First-principles data

At the PBEsol level, an ultrathin sheet of tungsten disulfide (-1% biaxial strain in its plane) shows an electron affinity of 3.7 eV. At the LDA level, Hf2SnSiO8 (I-4m2, #119) (+2% biaxial strain in the (001) plane) shows a strain energy per atom of 10.17 meV per atom and an average in-plane stress (σxx + σyy)/2 (tensile > 0) of 7.097 GPa. Experiment gives unstrained TaO2F (perovskite-type with empty A site, Pm-3m) a band gap of 4.1 eV (powder, diffuse reflectance). According to LDA, tantalum dioxyfluoride (P42/mmc, #131) (-2.4% biaxial strain in the (100) plane) has a calculated energy band gap of 2.0 eV. At the Stillinger-Weber (force field) level, Cd4HgS5 (Imm2, #44) (+3% biaxial strain in the (001) plane, other dimensions held) (remark: without LO-TO splitting) shows a highest-frequency Γ mode without LO–TO splitting of 363 cm⁻¹.